First-principles data

At the r2SCAN level, cubic lead zirconate (100) (Pm$\bar{3}$m, #221) shows an IP of 5.48 eV.

At the r2SCAN level, tetragonal Cu$_2$Au$_5$In (I4/mmm, #139) shows a surface energy of the most stable facet and termination of 0.60 J/m^2.

At the a hydrogen-like model (on r2SCAN's band mass) level, the Ag$_{\mathrm{i}}$ defect in tetragonal Al$_2$CTe (I$\bar{4}$2d, #122) (remark: a hydrogen-like estimate) shows a donor depth below E$_c$ of 0.03 eV and a deepest defect energy level (above the VBM or below the CBM, whichever is closer) of 0.03 eV.

At the r2SCAN+rVV10 level, tetragonal Ga$_2$GeTe (P$\bar{4}$m2, #115) shows a magnetic moment of 0.00 μ_B/atom.

According to r2SCAN, cubic hafnium pyrovanadate (Pa$\bar{3}$, #205) has a position of the hole polaron level relative to the valence band edge of 1.34 eV and a self-trapping energy of the hole polaron of 0.54 eV.

Experimentally, ErRhIn (P-62m) has a volume of 20.55 Å³/atom (diffraction). According to r2SCAN, hexagonal ErRhIn (P$\bar{6}$2m, #189) has an atomic volume of 20.6 A^3/atom.

According to a calculation of effective masses (r2SCAN on HSE06's structure, without spin-orbit coupling), stannite CuZn$_2$GaSe$_4$ has an energy separation between the CBM and the opposite-spin conduction band edge of 0.00 eV, an energy of the next band above the CBM at the same k-point, relative to the CBM of 1.59 eV, a closest approach in energy of the top valence band to the next lower band around the VBM of 0.00 eV, a m$_h$* along the lightest direction of 0.76 m0, a highest hole effective mass in any crystal direction of 0.92 m0 and an abs(E$_v$↑ − E$_v$↓) of 0.00 eV.

At the r2SCAN level, tetragonal La$_2$Mn$_3$FeSi$_4$ (P$\bar{4}$m2, #115) shows an E$_f$ of -0.59 eV per atom.

At the r2SCANh level, tetragonal Ag$_{16}$Be$_7$CrGe$_8$S$_{32}$ (I$\bar{4}$, #82) shows a calculated VBM–CBM gap of 1.72 eV.

At the r2SCAN+rVV10 level, monoclinic Ba$_2$GeTe$_2$Se$_2$ (P2$_1$/m, #11) shows an E$_f$ of -1.45 eV per atom.

At the RPA, on RPBE's structures level, tetragonal Pd$_5$TlS (001) (P4/mmm, #123) (sites: 1) shows a ΔE_O* (RPA) of 1.75 eV, a RPA adsorption energy of OH of 0.75 eV and a RPA relative adsorption energy E$_{ad}$(O) − E$_{ad}$(OH) of 1.00 eV.

According to the study of a defect in HSE06 (with r2SCAN+rVV10's lattice and size correction), the Ta$_{\mathrm{Sb}}$ defect in monoclinic Bi$_4$Sb$_2$S$_9$ (C2/c, #15) has a HSE06 donor ionization energy of 0.57 eV, an acceptor transition level of the defect above the valence band maximum (HSE06) of 1.43 eV and a depth of the deepest CTL from the closest band edge (HSE06 hybrid functional) of 0.57 eV.

According to r2SCAN, tetragonal CeCuAsN (P4/nmm, #129) has a compression modulus of 85 GPa.

According to r2SCAN+U, orthorhombic perovskite ScVO$_3$ (121) has an E$_{ads}$(H) on an anion of -0.27 eV.

At the r2SCAN+rVV10 level, monoclinic CaEuN$_2$ (C2/m, #12) shows an elongation of the crystal's equilibrium form of 1.03, a flatness of the crystal's equilibrium form of 1.2, a fraction of the Wulff shape covered by the predominant {hkl} family of 54 %, an average surface energy γ$_{avg}$ of the Wulff particle of 0.909 J/m^2, an E$_{form}$ (5 nm NP) of -0.904 eV per atom and a sphericity of the Wulff shape of 0.86.

At the vdW-DF-cx level, 1T-tantalum carbosulfide shows a mass per unit volume of 9.26 g cm⁻³, a signed distance to the hull of all other phases (positive above) of 18 meV atom⁻¹ and an electronic density of states at the Fermi level N(E$_F$) of 0.26 per eV per atom.

According to an optimally tuned hybrid (PBE-based), orthorhombic K$_5$ScO$_4$ (Pmmn, #59) has a calculated E$_g$^dir − E$_g$ (optimally tuned hybrid) of 0.00 eV, a tuned SR EXX fraction of 26.8 % and a Wannier spread Ω of the orbital used for tuning of 1.27 Å².

According to r2SCAN+rVV10, orthorhombic Y$_2$AsO (Pmmn, #59) has a surface energy of the most stable facet and termination of 1.15 J/m^2 and an electron work function for the energetically most favorable surface orientation and termination of 4.08 eV.

According to r2SCAN+rVV10, tetragonal Pr$_2$MgSb$_4$ (P$\bar{4}$m2, #115) has an atomic volume of 29.8 A^3/atom.

At the r2SCAN level, tetragonal Ba$_3$Ru$_2$O$_7$ (I4/mmm, #139) shows an E$_f$ of -2.19 eV per atom.

At the r2SCAN, with faces that a learned potential relaxed and DFT didn't level, alpha-Y$_2$TiO$_5$ shows an E$_f$ (5 nm NP, from slabs relaxed by MLIP, not DFT) of -3.606 eV per atom.

According to HSE06, tetragonal CdZnSi$_2$P$_4$ (I$\bar{4}$, #82) has an atomic volume of 20.1 A^3/atom.

According to r2SCAN+rVV10, rhombohedral Rb$_2$Ca(CO$_3$)$_2$ (R$\bar{3}$m, #166) has an E$_f$ of -2.21 eV per atom.

According to r2SCAN, Na2Ca3Si3O10 (C2/c) has a position of the hole polaron level relative to the valence band edge of 2.40 eV and a self-trapping energy of the hole polaron of 1.065 eV.

As measured, Tm2S3 (P21/m) has a density of 6.27 g/cm³ (Ho2S3 type). At the r2SCAN level, Tm2S3 (P21/m) shows a mass per unit volume of 6.52 g cm⁻³ and a signed distance to the hull of all other phases (positive above) of 20 meV atom⁻¹.

At the r2SCAN+U level, CaMgFe2Ti2(PO4)6 (R3) shows an atomic volume of 12.4 A^3/atom.

According to r2SCAN, orthorhombic Ni$_5$Pt (010) (Cmmm, #65) has a γ$_{surf}$ of 2.35 J/m^2.

According to r2SCAN+rVV10, hexagonal Sc$_3$Tc (11$\bar{2}$1) (P6$_3$/mmc, #194) has a workfunction of 3.26 eV.

At the r2SCAN level, orthorhombic Fe$_3$ZrO$_8$ (Immm, #71) shows a mass per unit volume of 5.01 g cm⁻³, a signed distance to the hull of all other phases (positive above) of 100 meV atom⁻¹ and a cohesive energy of 5.44 eV per atom.

According to r2SCAN, orthorhombic Ga$_{16}$Al$_{16}$As$_{31}$P (131) (Fmm2, #42) has a γ$_{surf}$ of 0.96 J/m^2.

According to PBEsol, orthorhombic Y$_4$Sb$_3$Se (Cmmm, #65) has an atomic volume of 27.3 A^3/atom.

According to r2SCAN+rVV10, Mn7GeN2 (Fm-3m) has an atomic volume of 12.4 A^3/atom.